Calculations on the barium magnesium bismuth fluoride BaMgBiF [P4/nmm, no. 129] (+1% (001) biaxial strain) with HSE06 yield a computed Eg^dir of 1.522 eV. As measured, unstrained BaMgBiF (LaOAgS-type (1111) tetragonal, P4/nmm) has a band gap of 0.9 eV (powder, diffuse reflectance).
Calculations on RhMn intermetallic [Pm-3m, no. 221] (with the lattice vectors of RhGa) with r2SCAN yield an average DOS within approximately ±0.2 eV of the Fermi level of 0.768 states/eV per atom, an average electron speed at the Fermi level of 4.213 10⁵ m/s, a spin polarisation near the Fermi level of 72.03 % and a largest single-site spin moment (m_max) of 3.725 μ_B. Experimentally, unstrained RhMn (tetragonal CuAu (L1_0) type, P4/mmm) has an ordered moment of 2.3 μB (for Mn, 77 K, neutron diffraction).
With LDA, we obtain for Ga₈PAs₆Sb [R3m, no. 160] (remark: doubtful: it includes the strain energy of another functional's geometry) a heat of formation of -0.3 eV/atom.
With PET-OMat-S (machine-learned potential), we obtain for NiCuAl2 [Fm-3m] a compression modulus of 140 GPa.
Calculations on zinc-blende GaAs (applied [110]–[001] shear of +0.75%) with PET-OMat-S (machine-learned potential) (remark: without LO-TO splitting) yield a highest Γ-point phonon frequency of 253 1/cm. In experiments on unstrained GaAs (F-43m), the highest zone-centre phonon is 269 cm⁻¹ (far-infrared ellipsometry).
With LDA, we obtain for TaMoNiPt intermetallic [Pmmm, no. 47] a heat of formation of -0.3 eV/atom.
With WC, we obtain for ZnRh₂ intermetallic [Fd-3m, no. 227] a computed band gap of 0.0 eV.
Calculations on zinc-blende ZnS (applied [110]–[001] shear of +4.5%) with r2SCAN yield a wavenumber of the lowest-lying optical phonon at the Brillouin zone centre (negative if imaginary) of 267.8 1/cm, a mean electronic dielectric constant ε∞ of 5.446 and a n∞ (orientational average) of 2.334. In experiments on unstrained ZnS (cubic, F-43m), the refractive index is 2.35 (at 633 nm, bulk). In experiments on unstrained ZnS (zincblende, F-43m), the electronic permittivity is 5.07.